Computed values

ordered InAl₀.₅Ga₀.₅Se₃ (R3m, rhombohedral) ((1,1) superlattice) was studied in DFT (r2SCAN), where its conduction-band effective mass equals 0.16 m0.
HgZn₂SeTe₂ (C222, orthorhombic) was studied in PET-OMat-S (machine-learned potential), where its volume equals 27 Å3/atom.
Hf₂Sn (I4/mmm, tetragonal) was studied in SCAN (remark: doubtful: it includes the strain energy of another functional's geometry), where its ΔHf equals -0.4 eV/atom.
Within DFT (r2SCAN), hexagonal yttrium disilicide is found to have a near-Fermi-level density of states (DOS, window half-width ≈ 0.4 eV) of 0.499 states/eV per atom.
Zr₃Sn (P6₃/mmc, hexagonal) was studied in DFT-PBEsol, where its volume equals 21 Å3/atom. In experiments on Zr3Sn (Pm-3n), the volume is 22.31 Å³/atom (diffraction).
Within HSE03, Co2GaGe (Fm-3m) is found to have a total magnetic moment per atom of 0.5 μB/atom.
ordered TaMo₀.₅W₀.₅N (P2₁/m, monoclinic) ((2,2) superlattice) was studied in DFT-PBEsol, where its ΔHf equals -0.9 eV/atom.
Within DFT (r2SCAN), Ti₂ZnN MAX phase is found to have a ΔHf of -1.2 eV/atom.
Within TPSS, Ti3Si (Pmmn) is found to have a reflectance at 589 nm of 56.59 %, a refractive index at 589 nm of 3.534, a k (589 nm) of 3.465, a refractive index at 193 nm of 1.662 and a k (193 nm) of 2.344.
Within r2SCAN+rVV10, MnSeS (P3m1, trigonal) ((1,1) superlattice) is found to have a volumetric mass density of 4.719 g/cm³, a mean nearest-neighbour distance of 2.395 angstrom, a lattice constant a of 3.468 angstrom, a c-axis lattice parameter of 5.606 angstrom, an average distance between S and its 3 nearest neighbours of 2.356 angstrom and an average distance between Se and its 3 nearest neighbours of 2.472 angstrom.
Within BEEF-vdW, manganese diboride (P6/mmm, hexagonal) (remark: not the ground state) is found to have a total magnetic moment per atom of 0.6 μB/atom. Experimentally, MnB2 (P6/mmm) has a saturation moment per atom of 0.0833 μB (AlB2 type, bulk magnetic measurements).
Within DFT (r2SCAN), Zr4RhFe (I422) is found to have a near-Fermi-level density of states (DOS, window half-width ≈ 0.4 eV) of 0.995 states/eV per atom.
Within hybrid DFT (HSE06), SnSeS (I212121) (1 + 1 superlattice) is found to have a volumetric mass density of 4.010 g/cm³, a mean nearest-neighbour distance of 2.450 angstrom, a lattice constant a of 6.044 angstrom, a c-axis lattice parameter of 10.05 angstrom, an average distance between S and its 2 nearest neighbours of 2.410 angstrom and an average distance between Se and its 2 nearest neighbours of 2.531 angstrom.
Within v2-sregTM, rock-salt vanadium nitride (Fm3̄m, cubic) is found to have a near-Fermi-level density of states (DOS, window half-width ≈ 0.4 eV) of 0.860 states/eV per atom.
Within DFT (LDA), TaNi₄Zn (F4̄3m, cubic) is found to have a calculated energy band gap of 0.0 eV.
Within mBEEF, Sc₆In₂CN (P4/mmm, tetragonal) ((2,2) superlattice) is found to have a near-Fermi-level density of states (DOS, window half-width ≈ 0.4 eV) of 0.360 states/eV per atom.
Within PET-MAD-S 1.6 (machine-learned potential), ordered Ta₀.₅Nb₀.₅Au₄Ag (P4/mmm, tetragonal) ((1,1) superlattice) is found to have an elastic constant C44 of 40.54 GPa, a VRH Poisson's ratio of 0.375, a longitudinal wave velocity of the polycrystalline aggregate of 3.272 km/s, a transverse wave speed cT in a polycrystalline solid of 1.463 km/s and an elastic Debye temperature θD of 188.6 K.
PtAuAg₂ (R3m, rhombohedral) was studied in DFT-PBEsol, where its volume equals 16 Å3/atom.
CrIr (Pmma, orthorhombic) was studied in RPA@r2SCAN (remark: doubtful: it includes the strain energy of another functional's geometry), where its ΔHf equals -0.3 eV/atom.
Within optPBE-vdW, TiHfCN (C2/m, monoclinic) is found to have a near-Fermi-level density of states (DOS, window half-width ≈ 0.4 eV) of 0.314 states/eV per atom.
4H-tin diselenide was studied in GLLB-SC, where its conduction-band effective mass equals 0.34 m0. Measurements on SnSe2 (P-3m1) find an electron mass of 0.4 m_e (single crystal, effective mass, n-type, uncertainty 0.2).
Within DFT-PBEsol, CoNi₃S₄ (P4̄3m, cubic) is found to have a total magnetic moment per atom of 0.2 μB/atom.
ordered Hf₂Zr₀.₅Ti₀.₅N (Cmmm, orthorhombic) ((1,1) superlattice) was studied in hybrid DFT (HSE06), where its near-Fermi-level density of states (DOS, window half-width ≈ 0.4 eV) equals 0.405 states/eV per atom.
Within HSE03, PtAuNiGa (P4/mmm, tetragonal) ((2,2) superlattice) is found to have a calculated energy band gap of 0.0 eV.
A 2D form of gallium selenide (2L, θ = 180°, Se aligned over a deeper Se atom) was studied in MVS, where its IP equals 6.1 eV.
Mg2Cd4S4TeSe (Cm) was studied in hybrid DFT (HSE06), where its average distance between Cd and its 4 nearest neighbours equals 2.608 angstrom.
Within r2SCAN+D3(BJ), 1T-zirconium ditelluride is found to have a lattice constant a of 3.985 angstrom, a c-axis lattice parameter of 6.706 angstrom, a volumetric mass density of 6.239 g/cm³, a mean nearest-neighbour distance of 2.902 angstrom and an average distance between Zr and its 6 nearest neighbours of 2.902 angstrom. As measured, it has a = 3.95, c = 6.63 Å (octahedral, metal-rich sample) and a density of 6.38 g/cm³.
Within r2SCAN+D3(BJ), ZrSnSSe₃ (Cm, monoclinic) is found to have an average distance between Sn and its 6 nearest neighbours of 2.673 angstrom.
ZrMnZn₃Hg (R3m, rhombohedral) was studied in SevenNet-l3i5 (machine-learned potential), where its Hill shear modulus equals 31.33 GPa, its E_Hill equals 83.97 GPa, its elastic constant C11 equals 143.8 GPa, its elastic constant C12 equals 78.62 GPa, its elastic constant C13 equals 63.42 GPa and its elastic constant C33 equals 105.8 GPa.
Within r2SCAN+D3(BJ)-ATM, CuAuS₂F₂ (P2/c, monoclinic) ((2,2) superlattice) is found to have a volume of 16 Å3/atom.
Within DFT (r2SCAN), ordered Mg₀.₅Cd₀.₅Te (P3̄m1, trigonal) ((1,1) superlattice) is found to have a volume of 27 Å3/atom.
Within DFT-PBEsol, IrCo4 (C2/m) is found to have a total magnetic moment per atom of 1.2 μB/atom.